Computed values

crystal, symmetry, case, functional, remark, result, expt.
FeSb3, Im-3, -, DFT-PBEsol, -, volume per atom 23 A^3/atom, -
SnPb2SSe2, No. 71, -0.75% axial strain in the [100] direction, DFT-PBE, -, total energy per atom referenced to zero strain 0.318 meV atom⁻¹; uniaxial stress σ (positive in tension) -0.408 GPa, -
RbScRu2O6, P4/mmm, -, DFT-PBE, -, volume per atom 12 A^3/atom, -
GaBNSb, No. 160, -, SevenNet-0 (machine-learned potential), -, G_Hill 15.82 GPa; Hill Young's modulus E_H 42.73 GPa; elastic modulus C11 81.08 GPa; elastic modulus C12 53.31 GPa; elastic modulus C13 22.53 GPa; elastic modulus C33 75.68 GPa, -
In4NP3, No. 160, -, PET-MAD-S 1.6 (machine-learned potential), -, elastic modulus C44 28.97 GPa, -
Cu7NaO4, No. 12, -, DFT-PBE, -, enthalpy of formation -0.5 eV/atom, -
ordered W0.25Mo0.75S2, No. 6, -, rev-vdW-DF2, -, volume per atom 18 A^3/atom, -
V2S3Se, P-6m2, P-6m2 order with 15% unlike pairs, PBE+D3(BJ), -, ρ_calc 4.506 g/cm³; average distance from each atom to its closest neighbor 2.373 Å; unit-cell edge length a 3.173 Å; lattice parameter c 23.41 Å, -
α-GeTe, No. 160, +1.5% axial strain in the [11-20] direction, DFT-PBEsol, -, frequency of the lowest Γ-point optical mode (negative values denote imaginary frequencies) 55.16 cm^-1, -
ordered BaTi0.5Zr0.5O3, No. 225, -, DFT (LDA), -, calculated band-gap energy 2.3 eV, "BaTi0.5Zr0.5O3 (alloy, Pm-3m): band gap 3.3 eV (diffuse reflectance)"
ordered Cd0.5Zn0.5Se, No. 156, -, DFT-PBEsol, -, volume per atom 25 A^3/atom, -
Al2TaNbO8, Cm, -0.75% biaxial strain in the (001) plane, DFT-PBE, -, effective mass of electrons 1.51 m_e, -
ordered Sn0.5Si0.5O2, No. 5, -3% (001) biaxial strain, DFT-PBE, -, effective mass of electrons 0.64 m_e, -
ReBeN2, No. 194, -, DFT-PBEsol, -, volume per atom 8 A^3/atom, -
CuAgS2, No. 14, +0.75% (001) biaxial strain, PBE+D3(BJ), -, N(E) within ~0.2 eV of E_F 0.393 states/eV per atom, -
Ga2InLuO6, No. 164, "ε_biax = -3% in the (0001) plane, all other strains zero", DFT-PBEsol, doubtful, total energy per atom referenced to zero strain 30.91 meV atom⁻¹, -